DFT results

DFT-LDA predicts that orthorhombic KRb₃Br₃ClF₄ in Amm2, no. 38 has a hole conductivity effective mass (directional harmonic mean) of 2.197 m0.
r2SCAN meta-GGA predicts that Be2CuGaS4 in I-42m has a low-frequency dielectric constant of 8.4.
In the lab, VFeSb (F-43m) shows a thermal conductivity of 13 W/(m K) (300 K). PET-OMat-S (machine-learned potential) gives cubic VFeSb a direction-averaged lattice contribution to the thermal conductivity at 300 K of 19.18 W/mK and an orientation-averaged phonon thermal conductivity at 300 K for isotopically pure material of 19.32 W/mK.
WC predicts that tetragonal W₂NbIr in P4₂/mmc, no. 131 (with the lattice vectors of Ta₂NbIr) has a D(E) averaged from about 0.2 eV below to about 0.2 eV above EF of 1.243 states/eV per atom.
In experiments on unstrained ZnS (sphalerite, F-43m), the band gap is 3.54 eV (298 K). DSH predicts that 15R-ZnS (uniaxially strained by -4.5% along [11̄00]) has a calculated lowest direct bandgap of 3.896 eV.
HSE06 hybrid DFT gives tetragonal Sc₂BiO₂ in I4/mmm, no. 139 a volume per atom of 17.1 Å³ per atom.
DFT (PBEsol) gives Al3BP2As2 in Pmm2 a hole conductivity effective mass (directional harmonic mean) of 0.291 m0, a Voigt–Reuss–Hill shear modulus of 49.64 GPa, a Hill Young's modulus EH of 125.8 GPa, a Poisson's ratio (Voigt–Reuss–Hill average) of 0.267 and a Vickers hardness (empirical model) of 7.496 GPa.
DFT (PBEsol) predicts that orthorhombic CaMn₂O₅ in Pmmn, no. 59 has a highest spin magnetic moment among all atomic sites of 2.216 Bohr magnetons.